Computed values

Q: What does GGA-PBE give for Sc2Rh5BeB2 in P4/mbm?
A: The net magnetic moment μ is 0.00 μB/atom.

Q: What does r2SCAN+U give for cobalt fluoride (CoF3) in C2/m?
A: The V/N is 12.7 Å3/atom.
When CoF3 (R-3c) is measured, the volume is 12.09 Å³/atom (diffraction).

Task: estimate the r2SCAN+rVV10 result for nickel telluride (Ni8Te3) in P-3m1.
Answer: enthalpy of formation 0.00 eV atom⁻¹

Task: estimate the HSE06 result for magnesium tantalum nitride (Mg2TaN3) in Cmc2_1.
Answer: computed band gap 4.17 eV

Task: estimate the HSE06 result for NaBe2(BO3)F2 in R32.
Answer: net magnetic moment μ 0.00 μB/atom

Q: What does r²SCAN give for Hf6SiAs2 in P-62m?
A: The V/N is 18.9 Å3/atom.

Task: estimate the r²SCAN result for thallium tin sulfide (Tl2Sn2S3) in C2/c.
Answer: ρ 6.14 g/cm³, E_hull (compound itself excluded from the hull) -14 meV/atom and cohesive energy Ec 3.27 eV atom⁻¹
Measurements on Tl2Sn2S3 (monoclinic) find a density of 6.55 g/cm³ (X-ray).

Task: estimate the HSE06 result for LiLu2NbO6 in P21/c.
Answer: enthalpy of formation -3.14 eV atom⁻¹

Task: estimate the r2SCAN+rVV10 result for cesium copper indium chloride (Cs2CuInCl6) in P4/mmm.
Answer: ρ 4.14 g/cm³, E_hull (compound itself excluded from the hull) 44 meV/atom and cohesive energy Ec 3.31 eV atom⁻¹

Q: What does r2SCAN+U give for RbFe(S2O3)2 in C2/m?
A: The enthalpy of formation is -1.29 eV atom⁻¹.

Q: What does G0W0 with the Wannier-Mott model (from r2SCAN) give for lithium zinc nitride (LiZnN) in F-43m?
A: The lowest zero-momentum exciton energy EX (G0W0/BSE) is 1.95 eV.

Q: What does r²SCAN give for cesium neptunium oxide (CsNpO4) in P4/nmm?
A: The net magnetic moment μ is 0.00 μB/atom.

Q: What does r2SCAN+U give for iron titanium oxide (Fe3TiO5) in P1?
A: The V/N is 10.7 Å3/atom.

Q: What does r²SCAN give for Li5Hg2As3Se12 in P-4?
A: The V/N is 25.6 Å3/atom.

Task: estimate the r2SCAN+U+rVV10 result for rubidium silver iron chloride (Rb2AgFeCl6) in Fm-3m.
Answer: ρ 3.56 g/cm³ and E_hull (compound itself excluded from the hull) -23 meV/atom

Task: estimate the GGA-PBE result for Hf5TaTe2S in Amm2.
Answer: ρ 12.41 g/cm³, E_hull (compound itself excluded from the hull) 224 meV/atom, cohesive energy Ec 5.79 eV atom⁻¹ and Fermi-level density of states 0.70 per eV per atom